DFT results

O6PbSr2Zr (P4/mmm, #123); GGA-PBEsol; lattice constant a 4.185 angstrom; length of lattice vector c 8.322 angstrom; mass density 6.490 g/cm3; mean nearest-neighbour distance 2.246 angstrom
Cd2Zn3S4Se (R3m), at 0.5 GPa; r²SCAN; lattice constant a 3.965 angstrom; length of lattice vector c 49.15 angstrom; mass density 4.677 g/cm3; mean nearest-neighbour distance 2.401 angstrom; distance from cadmium to the closest atom in its first coordination shell 2.497 angstrom; largest Cd–ligand distance in the first coordination shell 2.530 angstrom
Si2CN4 (Aea2), +2.4% biaxial strain in the (001) plane; GGA-PBEsol; lattice constant a 5.635 angstrom; length of lattice vector b 14.31 angstrom; length of lattice vector c 4.799 angstrom; mass density 2.131 g/cm3; mean nearest-neighbour distance 1.512 angstrom; distance from silicon to the closest atom in its first coordination shell 1.724 angstrom; vs experiment: Si2CN4 (Aea2): a = 5.44, b = 13.58, c = 4.81 Å (powder, diffraction, on the paper's own axes)
elemental silicon (Ia-3, #206), at 4.5 GPa; GGA-PBE; lattice constant a 6.550 angstrom; mass density 2.656 g/cm3; mean nearest-neighbour distance 2.336 angstrom; distance from silicon to the closest atom in its first coordination shell 2.336 angstrom; largest Si–ligand distance in the first coordination shell 2.351 angstrom; volume change -4.979 %; vs experiment: Si (Ia-3) at ambient pressure: a = 6.636 Å (powder); Si (Si-III (gamma), cubic, Ia-3): density = 2.559 g/cm³ (metastable, after pressure release)
BiSbTe3 (P3m1), +3% uniaxial strain along [11-20]; r²SCAN+D3(BJ); lattice constant a 4.346 angstrom; length of lattice vector c 30.69 angstrom; mass density 6.954 g/cm3; mean nearest-neighbour distance 3.062 angstrom; distance from antimony to the closest atom in its first coordination shell 3.002 angstrom; largest Sb–ligand distance in the first coordination shell 3.188 angstrom
ReSSe (P6_3mc, #186), at 4 GPa; rev-vdW-DF2; lattice constant a 3.111 angstrom; length of lattice vector c 12.40 angstrom; mass density 9.493 g/cm3; mean nearest-neighbour distance 2.434 angstrom; distance from sulfur to the closest atom in its first coordination shell 2.366 angstrom; largest S–ligand distance in the first coordination shell 2.366 angstrom
MoO9W2 (Cmmm, #65), -2% uniaxial strain along [100]; GGA-PBE; lattice constant a 7.310 angstrom; length of lattice vector b 12.95 angstrom; length of lattice vector c 3.833 angstrom; mass density 5.562 g/cm3; mean nearest-neighbour distance 1.905 angstrom; distance from molybdenum to the closest atom in its first coordination shell 1.908 angstrom
ordered Zr0.5Ti0.5Si2 (Amm2, #38), +2% biaxial strain in the (001) plane; GGA-PBEsol; lattice constant a 3.680 angstrom; length of lattice vector b 3.666 angstrom; length of lattice vector c 13.81 angstrom; mass density 4.483 g/cm3; mean nearest-neighbour distance 2.567 angstrom; distance from silicon to the closest atom in its first coordination shell 2.429 angstrom